DFT results

orthorhombic ZnCdP4 [F222]
functional: PET-OMat-S (machine-learned potential)
ΔE_f: -0.14 eV atom⁻¹

In3Al3P2Sb4 [P3m1]
functional: LDA
remark: doubtful: it includes the strain energy of another functional's geometry
ΔE_f: -0.18 eV atom⁻¹

rhombohedral In4P2AsSb [R3m]
functional: PBE
ΔE_f: -0.17 eV atom⁻¹

D03 SnNi3
functional: PBEsol
ΔE_f: -0.18 eV atom⁻¹
measured: SnNi3 (P63/mmc): formation enthalpy -93.8 kJ/mol, or -0.243 eV per atom

rhombohedral InCd [R-3m]
functional: rev-vdW-DF2
ΔE_f: 0.03 eV atom⁻¹

rhombohedral InGaAsSb [R3m]
functional: PBE+D3
ΔE_f: -0.14 eV atom⁻¹

triclinic SnCrYO5 [P-1]
functional: PBE+U
ΔE_f: -2.47 eV atom⁻¹

tetragonal KRbO [P4/nmm]
functional: PBEsol
ΔE_f: -0.92 eV atom⁻¹

trigonal PtFe5 [P-3m1]
functional: PBEsol
remark: doubtful: it includes the strain energy of another functional's geometry
ΔE_f: 0.12 eV atom⁻¹

hexagonal ZnPbS2 [P-6m2]
functional: r2SCAN+rVV10
ΔE_f: -0.59 eV atom⁻¹

rhombohedral Hf2GeSn [R3m]
functional: WC
ΔE_f: 0.00 eV atom⁻¹

orthorhombic NbTaN2 [Imm2]
functional: PET-OMAD-S (machine-learned potential)
ΔE_f: -1.30 eV atom⁻¹

In2Ga2AsPSb2 [Pm]
functional: PBE
ΔE_f: -0.16 eV atom⁻¹

tetragonal GaTlPAs [I-4m2]
functional: PBE
ΔE_f: -0.07 eV atom⁻¹

monoclinic Al3In2Sc3N8 [C2/m], ordered, space group C2/m, 33% unlike pairs
functional: revPBE
remark: doubtful: it includes the strain energy of another functional's geometry
ΔE_f: -0.80 eV atom⁻¹

monoclinic Al6TeSe2S3 [Cm]
functional: RPBE+D3
remark: doubtful: it includes the strain energy of another functional's geometry
ΔE_f: -0.73 eV atom⁻¹